DFT results

## Ga4InP2As3 (R3m, #160), biaxial ε∥ = -2.4%, (0001) plane
r2SCAN+rVV10+SOC results
atomic volume: 22 Å3/atom

## GeAl2ZrO6 (P-3m1, #164)
r2SCAN meta-GGA results
atomic volume: 11 Å3/atom

## Ga5InP6 (P3m1, #156)
PET-OMat-S+D3(BJ) (machine-learned potential) results
atomic volume: 21 Å3/atom

## TaNaOCl4 (C2, #5)
MACE-MPA-0+D3(BJ) (machine-learned potential) results
atomic volume: 23 Å3/atom

## ZnSb2Te (R3m)
vdW-DF2 results
atomic volume: 37 Å3/atom

## Ir3WO8 (R-3, #148)
SOGGA results
atomic volume: 10 Å3/atom

## Si7C (Pmm2, #25)
r2SCAN meta-GGA results
atomic volume: 17 Å3/atom

## NiAs-type TiSe (P63/mmc), +1% biaxial strain in the (11-20) plane
PET-MAD-S 1.6 (machine-learned potential) results
atomic volume: 17 Å3/atom
lab value: unstrained TiSe (P63/mmc): volume = 17.06 Å³/atom (diffraction)

## PbBeSb2 (I-42d, #122), biaxial ε∥ = +1%, (100) plane
AM05 results
atomic volume: 29 Å3/atom

## SnHgS2 (P4/mmm, #123)
vdW-DF2 results
atomic volume: 26 Å3/atom

## Al3Nb4 (P6/mmm, #191)
DFT-LDA results
atomic volume: 16 Å3/atom

## InGaSb2 (P3m1)
SCAN results
atomic volume: 32 Å3/atom

## Mg3Y2Lu (P4/mmm)
MACE-MPA-0 (machine-learned potential) results
atomic volume: 27 Å3/atom

## InSc5N6 (Pmmm, #47)
PET-OMAD-S (machine-learned potential) results
atomic volume: 11 Å3/atom

## CuW (P63/mmc, #194)
HISS results
atomic volume: 15 Å3/atom

## MoScMgO4 (Imma, #74)
DFT (PBEsol) results
atomic volume: 11 Å3/atom